Within PBEsol, Al at the Ni position in NiPtCoFe [Pmmm] (doped with 25% aluminum) is found to have a density of states N(E) averaged over approximately E_F ± 0.4 eV of 0.865 states/eV per atom, a spin polarization ratio near the Fermi energy of -47.26 %, a net spin magnetization integrated over the cell of 20.6 μ_B and a maximum atom-resolved spin moment of 2.818 μ_B.
Within PET-OMAD-S (machine-learned potential), BiSbSeTe2 [Cm] is found to have an atomic volume of 30.8 Å^3/atom.
The (11-20) surface of PbCdTe2 [R-3m] (4.5 Å film) was studied in PBE, where its E_vac − E_CBM equals 3.88 eV.
Within vdW-DF-C09, Zn4Mg2S3Te3 [Cm] is found to have an atomic volume of 24.9 Å^3/atom.
The (100) face of orthorhombic copper germanium selenide (thickness t = 6.0 Å) was studied in r2SCAN, where its E_surf equals 0.38 J m⁻².
PtNiGeSi [Pm] was studied in PET-OMat-S (machine-learned potential), where its atomic volume equals 14.6 Å^3/atom.
A (11-20) film of AlBN2 (about 7 Å thick ({110} on the underlying cubic axes)) was studied in optB88-vdW, where its IP equals 5.10 eV.
When MgTi2O5 (Cmcm) is measured, the volume is 11.37 Å³/atom (diffraction). pseudobrookite magnesium dititanate was studied in rigid-ion Morse (force field), where its atomic volume equals 11.7 Å^3/atom.